When P substituting for S (site 1 of 3) in TiPt4S3Se7 [P3m1] (1 in 9) is calculated with r²SCAN+D3(BJ), the length of lattice vector a is 3.648 angstrom, the c-axis lattice parameter is 26.77 angstrom, the mean distance between the dopant and its 3 nearest neighbours is 2.375 angstrom and the ΔV_atom/V_atom is -0.874 %. When a substitutional cerium impurity at the barium site in BaMoO₃ [#166] (1 in every 7 substituted) is calculated with r²SCAN, the length of lattice vector a is 5.697 angstrom, the c-axis lattice parameter is 6.984 angstrom, the mean distance between the dopant and its 12 nearest neighbours is 2.780 angstrom and the ΔV_atom/V_atom is -0.648 %. We ran r²SCAN on Heusler Co₂MnGa [#225] and found that its length of lattice vector a is 5.679 angstrom. In experiments on it, a = 5.77 Å (L21 full Heusler, 300 K, powder XRD). We ran r²SCAN on a substitutional gold impurity at the silver site (next to 2 Ag, 6 Al, 2 Mo and 2 Nb) in NbMoAg₂Al₄ [#25] (1 in every 8 substituted) and found that its length of lattice vector a is 3.865 angstrom, its b is 3.933 angstrom, its c-axis lattice parameter is 8.481 angstrom, its mean distance between the dopant and its 12 nearest neighbours is 2.836 angstrom and its ΔV_atom/V_atom is -0.117 %. We ran r²SCAN on a substitutional zinc impurity at the iron site (site 2 of 5) in Fe₅Co [#164] (dopant: Zn, 10%) and found that its length of lattice vector a is 2.520 angstrom, its c-axis lattice parameter is 26.12 angstrom, its mean distance between the dopant and its 12 nearest neighbours is 2.573 angstrom and its ΔV_atom/V_atom is 21.32 %. We ran r²SCAN on ordered AlP₀.₅Sb₀.₅ [#166] and found that its length of lattice vector a is 3.705 angstrom, its c-axis lattice parameter is 19.71 angstrom, its crystallographic density Dx is 4.394 g/cm3, its mean distance to the closest neighbouring atom is 2.624 angstrom and its average distance between P and its 6 nearest neighbours is 2.543 angstrom. We ran HSE06+D3 on Bi₂Sb₄S₃Te₆ [#8] and found that its length of lattice vector a is 20.59 angstrom, its b is 4.163 angstrom, its c-axis lattice parameter is 13.83 angstrom, its crystallographic density Dx is 6.401 g/cm3, its mean distance to the closest neighbouring atom is 2.860 angstrom and its conventional-cell β is 129.4 deg. When Ba2ZrSnO6 [Fm-3m] is calculated with r²SCAN, the length of lattice vector a is 8.331 angstrom. We ran r²SCAN on a substitutional strontium impurity at the barium site in BaP₃ [#14] (1 in every 8 substituted) and found that its length of lattice vector a is 6.509 angstrom, its b is 7.809 angstrom, its c-axis lattice parameter is 8.212 angstrom, its mean distance between the dopant and its 10 nearest neighbours is 3.356 angstrom and its ΔV_atom/V_atom is -0.934 %. We ran r²SCAN on CaMn3V4O12 [Im-3] and found that its length of lattice vector a is 7.374 angstrom. In the lab, CaMn3V4O12 (Im-3) shows a = 7.407 Å (cubic AA'3B4O12-type perovskite). When a substitutional zinc impurity at the indium site in InFeB₂O₆ [#148] (1 in every 4 substituted) is calculated with r²SCAN (remark: not the ground state), the length of lattice vector a is 4.712 angstrom, the c-axis lattice parameter is 14.90 angstrom, the mean distance between the dopant and its 6 nearest neighbours is 2.147 angstrom and the ΔV_atom/V_atom is -1.812 %. When Cu substituting for Ni (site 1 of 2) in Ni2Si [Pnma] (1 in 16) is calculated with r²SCAN, the length of lattice vector a is 4.923 angstrom, the b is 3.727 angstrom, the c-axis lattice parameter is 7.016 angstrom, the mean distance between the dopant and its 13 nearest neighbours is 2.539 angstrom and the ΔV_atom/V_atom is 0.536 %. When Heusler MnCo₂Si is calculated with r²SCAN, the length of lattice vector a is 5.584 angstrom. As measured, MnCo2Si (Fm-3m) has a = 5.645 Å (Heusler). We ran r²SCAN on τ4-FeAl₃Si₂ [#60] and found that its length of lattice vector a is 6.026 angstrom, its b is 6.028 angstrom and its c-axis lattice parameter is 9.394 angstrom. We ran r²SCAN on Ni substituting for Cu (site 2 of 2) in Cu3Al [Pmmn] (1 in 24) and found that its length of lattice vector a is 4.186 angstrom, its b is 5.157 angstrom, its c-axis lattice parameter is 4.445 angstrom, its mean distance between the dopant and its 12 nearest neighbours is 2.553 angstrom and its ΔV_atom/V_atom is -0.448 %. When a substitutional cobalt impurity at the indium site in InSiTe₃ [#162] (1 in every 6 substituted) is calculated with r²SCAN+rVV10, the length of lattice vector a is 7.011 angstrom, the c-axis lattice parameter is 7.249 angstrom, the mean distance between the dopant and its 6 nearest neighbours is 2.667 angstrom and the ΔV_atom/V_atom is -2.114 %. When a substitutional titanium impurity at the tungsten site in huanzalaite (MgWO₄) (1 in every 8 substituted) is calculated with r²SCAN, the length of lattice vector a is 4.677 angstrom, the b is 5.691 angstrom, the c-axis lattice parameter is 4.945 angstrom, the mean distance between the dopant and its 6 nearest neighbours is 1.985 angstrom and the ΔV_atom/V_atom is 0.361 %. When PtCuAl₆ [#123] is calculated with r²SCAN, the length of lattice vector a is 3.951 angstrom and the c-axis lattice parameter is 7.647 angstrom. We ran r²SCAN on CaGe₂ [#164] and found that its length of lattice vector a is 3.985 angstrom and its c-axis lattice parameter is 20.64 angstrom. When Cr₂₃C₆ [#225] is calculated with r²SCAN, the length of lattice vector a is 10.48 angstrom. When it is measured, a = 10.638 Å (cubic). We ran GGA-PBEsol on K₃OI [#221] and found that its length of lattice vector a is 5.242 angstrom. In the lab, it shows a = 5.283 Å (diffraction). When SrCoO₂Br [#63] is calculated with r²SCAN, the length of lattice vector a is 5.584 angstrom, the b is 12.96 angstrom and the c-axis lattice parameter is 5.343 angstrom. We ran r²SCAN on In substituting for Ga in Sr3Ga2P4 [C2/c] (1 in 8) and found that its length of lattice vector a is 13.24 angstrom, its b is 10.27 angstrom, its c-axis lattice parameter is 6.690 angstrom, its mean distance between the dopant and its 4 nearest neighbours is 2.558 angstrom and its ΔV_atom/V_atom is 1.214 %. When GdV₆Sn₆ [#191] is calculated with GGA-PBEsol, the length of lattice vector a is 5.441 angstrom and the c-axis lattice parameter is 9.148 angstrom. Experiment gives it a = 5.535, c = 9.18 Å (MgFe6Ge6-type hexagonal, single crystal, 300 K, single-crystal X-ray diffraction).